{"formula": "diamond-structure silicon", "case": "at 10 GPa", "xc": "DFT (PBEsol)", "atomic volume [Å³ per atom]": 18.4, "measured": "Si (Fd-3m) at ambient pressure: volume = 20.02 Å³/atom (300 K, diffraction)"}
{"formula": "rutile MgF2", "sg": "P42/mnm", "case": "at 2.5 GPa", "xc": "PBEsol+D3(BJ)", "atomic volume [Å³ per atom]": 10.6, "measured": "MgF2 (P42/mnm) at ambient pressure: volume = 10.88 Å³/atom (diffraction)"}
{"formula": "OsCaO2Te", "sg": "#123", "xc": "SevenNet-0 (machine-learned potential)", "atomic volume [Å³ per atom]": 18.1}
{"formula": "face-centered cubic cobalt", "case": "+1.2% biaxial strain in the (001) plane", "xc": "DFT (PBEsol)", "atomic volume [Å³ per atom]": 10.5, "measured": "unstrained Co (Fm-3m): volume = 11.17 Å³/atom (diffraction)"}
{"formula": "CoFe6", "sg": "#12", "case": "-0.8% biaxial strain in the (001) plane", "xc": "PET-OMat-S (machine-learned potential)", "atomic volume [Å³ per atom]": 11.3}
{"formula": "MoSeTe", "sg": "#6", "case": "+1.5% uniaxial strain along [001]", "xc": "rev-vdW-DF2", "atomic volume [Å³ per atom]": 23.3}
{"formula": "fluorite-type CoSi2", "sg": "Fm-3m", "xc": "SCAN", "atomic volume [Å³ per atom]": 12.5, "measured": "volume = 12.87 Å³/atom (diffraction)"}
{"formula": "Cd5Zn3S7Se", "sg": "P3m1", "xc": "PET-OMat-S (machine-learned potential)", "atomic volume [Å³ per atom]": 24.3}
{"formula": "GaAu3Zn3Sb", "sg": "#160", "xc": "DFT (PBEsol)", "atomic volume [Å³ per atom]": 17.8}
{"formula": "GaAlO3", "sg": "#148", "xc": "PET-OMat-S (machine-learned potential)", "atomic volume [Å³ per atom]": 9.4}
{"formula": "L10 PdPt", "case": "-1.5% biaxial strain in the (001) plane", "xc": "vdW-DF-C09", "atomic volume [Å³ per atom]": 14.7}
{"formula": "hexagonal lanthanum(III) bromide", "xc": "PBE+D3(BJ)", "atomic volume [Å³ per atom]": 30.6, "measured": "volume = 30.98 Å³/atom (diffraction)"}
{"formula": "ScInGeO", "sg": "R-3m", "xc": "DFT (r2SCAN)", "atomic volume [Å³ per atom]": 18.7}
{"formula": "BiAg2Sb", "sg": "#187", "xc": "DFT (r2SCAN)", "atomic volume [Å³ per atom]": 24.7}
{"formula": "Pd", "sg": "Fm-3m", "xc": "rSCAN", "atomic volume [Å³ per atom]": 15.0, "measured": "volume = 14.75 Å³/atom (diffraction)"}
{"formula": "SnAg3", "sg": "#225", "xc": "PET-OMat-S (machine-learned potential)", "atomic volume [Å³ per atom]": 19.7, "measured": "SnAg3 (Pmmn): volume = 18.49 Å³/atom (diffraction)"}